First-principles data

We ran DFT (r2SCAN) on Al3O7SmSr (Cmm2) (remark: 4f levels left out) and found that its theoretical band-gap energy is 4.96 eV.
When cadmium silicon phosphide (CdSiP2) (P-4m2) is calculated with hybrid DFT (HSE06), the theoretical band-gap energy is 1.19 eV. In the lab, CdSiP2 (I-42d) shows a band gap of 2.2 eV.
We ran DFT (r2SCAN) on AgGaMg2S4 (Pmn2_1) and found that its theoretical band-gap energy is 2.82 eV.
When AuInI4 (C2/c) is calculated with hybrid DFT (HSE06), the theoretical band-gap energy is 2.76 eV.
We ran hybrid DFT (HSE06) on Ba24FeO36Zr5 (P1) and found that its theoretical band-gap energy is 2.58 eV.
When In31S32Te16W (Cm) is calculated with hybrid DFT (HSE06), the theoretical band-gap energy is 1.28 eV.
When BaSn2 (P-3m1) is calculated with r2SCAN+rVV10, the theoretical band-gap energy is 0.00 eV.
When Ba8Ge7O24Sn (P1) is calculated with hybrid DFT (HSE06), the theoretical band-gap energy is 5.09 eV.
When Cs4P2Zn (R-3m) is calculated with DFT (r2SCAN), the theoretical band-gap energy is 1.16 eV.
We ran DFT (r2SCAN) on AlF7K2Zn (Imma) and found that its theoretical band-gap energy is 6.00 eV.
We ran hybrid DFT (HSE06) on MgHfO3 (R-3) and found that its theoretical band-gap energy is 6.76 eV.
We ran hybrid DFT (HSE06) on CuGePS (R3m) and found that its theoretical band-gap energy is 0.63 eV.
We ran hybrid DFT (HSE06) on ClO3SeTb (Pnma) (remark: 4f levels left out) and found that its theoretical band-gap energy is 6.16 eV.
When Mg5Se4Te (I-4m2) is calculated with r2SCAN+rVV10, the theoretical band-gap energy is 2.50 eV.
When Ag7Cd4CrS16Si4 (P1) is calculated with r2SCANh, the theoretical band-gap energy is 0.96 eV.
When CdAu2GeTeSe3 (Cm) is calculated with hybrid DFT (HSE06), the theoretical band-gap energy is 0.44 eV.
When In2NTi6 (P4/mmm) is calculated with DFT (r2SCAN), the theoretical band-gap energy is 0.00 eV.
We ran hybrid DFT (HSE06) on Ge2SSe (P2_1/m) and found that its theoretical band-gap energy is 1.53 eV. In the lab, Ge2SSe (alloy, Pnma) shows a band gap of 1.38 eV (polarised absorption and photoreflectance).
We ran DFT (r2SCAN) on Ca7NbO32Sn16 (Cm) and found that its theoretical band-gap energy is 0.63 eV.
When Ba4O6Pt (R-3c) is calculated with hybrid DFT (HSE06), the theoretical band-gap energy is 3.40 eV.
We ran DFT (PBEsol) on MnP-type nickel monosilicide and found that its theoretical band-gap energy is 0.00 eV. In the lab, NiSi (Pnma) shows a band gap of 0 eV (a metal, no gap).
We ran DD-r2SCANH on CF5NOS (P-1) and found that its theoretical band-gap energy is 9.71 eV.
When S16W7Y (R3m) is calculated with HSE06+D3, the theoretical band-gap energy is 0.00 eV.
We ran DFT (r2SCAN) on Ac2Ir3Sn5 (Ibam) and found that its theoretical band-gap energy is 0.00 eV.